Computed values

At the r²SCAN level, intermetallic SmPd2In [Fm-3m] shows a volume of 19.9 Å³/atom. At the HSE level, potassium vanadium molybdenum fluoride (KVMoF6) [F-43m] shows a volume of 15.5 Å³/atom. At the r²SCAN level, mercury cadmium oxide (HgCd2O3) [C2] shows a volume of 14.1 Å³/atom. According to r²SCAN, potassium pyrocarbonate [C2] has a volume of 15.5 Å³/atom. At the GGA-PBE level, strontium fluoroberyllate [P4/nbm] shows a volume of 12.8 Å³/atom. According to r²SCAN, UCoB4 [Pbam] (no spin) has a volume of 9.3 Å³/atom. Measurements on BaHf(BO3)2 (R3c) find a volume of 13.00 Å³/atom (295 K, diffraction). At the r²SCAN level, BaHf(BO3)2 [R-3c] shows a volume of 13.0 Å³/atom. According to GGA-PBE, MoSi2-type OsAl2 has a volume of 14.1 Å³/atom. According to GGA-PBE, Li8MgGe [C2/c] (no spin) has a volume of 17.9 Å³/atom. According to r²SCAN, Ba2SbTe [C2/m] has a volume of 42.2 Å³/atom. At the r2SCAN+U level, cesium nickel iodide (Cs2NiI4) [I4/mmm] shows a volume of 43.6 Å³/atom. As measured, KLiSi2O5 (P21) has a volume of 12.99 Å³/atom (150 K, diffraction). According to r²SCAN, KLiSi2O5 [P2_1] has a volume of 13.3 Å³/atom.